First-principles data

ReWS2Se2 in P3m1 (at 1.5 GPa) was studied in PBE+D3(BJ), where its electronic density of states near the Fermi level (within about 0.2 eV) equals 0.462 states/eV per atom.
Within GFN1-xTB (tight binding), Ti2V3MoN6 in P3m1 (at 10 GPa) (remark: doubtful: it relaxed to a cell whose proportions differ from the given one's by over 8%) is found to have an average volume per atom of 8 Å³/atom.
Zr2NbN3 in P-3m1 ((11-20) biaxial strain, ε_∥ = +3.6%, ε_⊥ = 0) was studied in GGA-PBE, where its nearest-neighbor distance averaged over all atoms equals 2.300 Å, its shortest Nb–neighbor distance in the first coordination shell equals 2.283 Å and its longest Nb–neighbour distance in the first coordination sphere equals 2.321 Å.
SrAl2HfO6 in R32 was studied in HSE06@PBE, where its calculated band gap equals 5.5 eV.
cubic SrTiO3 in Pm-3m (at 16 GPa) was studied in GW (G₀W₀@PBE), where its calculated smallest valence-to-conduction band gap at the same k-point equals 3.772 eV. Measurements on SrTiO3 (cubic perovskite, Pm-3m) at ambient pressure find a smallest direct gap of 3.75 eV.
NbWMo2S8 in P-6m2 (at 1.5 GPa) was studied in LDA, where its calculated band gap equals 0.0 eV.
Within GGA-PBEsol, ordered Ge0.25Si0.75O2 in Immm ((001) biaxial strain, ε = +1.5%) is found to have a longest Ge–neighbour distance in the first coordination sphere of 1.883 Å and a strain perpendicular to the (001) plane of -0.436 %.
Within HSE06@PBE, ordered AlP0.5As0.5 in R3m is found to have a calculated smallest valence-to-conduction band gap at the same k-point of 2.900 eV.
M'-yttrium orthotantalate was studied in GGA-PBE, where its relative total energy (P-4m2 phase taken as zero) equals -229.7 meV per atom.
hexagonal-diamond Ge in P63/mmc (-0.8% biaxial strain in the (10-10) plane) was studied in GFN1-xTB (tight binding), where its E_strained − E_unstrained equals 1.225 meV per atom and its average of the two in-plane principal stresses (tension taken as positive) equals -1.049 GPa.
Mo2Se3Te in P3m1 (+1% biaxial strain in the (0001) plane, other dimensions held) was studied in PBE0@PBE, where its calculated band gap equals 1.6 eV. When Mo2Se3Te (alloy, P63/mmc) is measured, the optical gap is 1.42 eV (1 layer, photoluminescence peak).
6H-ZnS in P63mc (-3% biaxial strain in the (0001) plane) was studied in GLLB-SC, where its conduction-band effective mass equals 0.20 m₀. When unstrained ZnS (phase not stated) is measured, the electron mass is 0.28 m_e (300 K).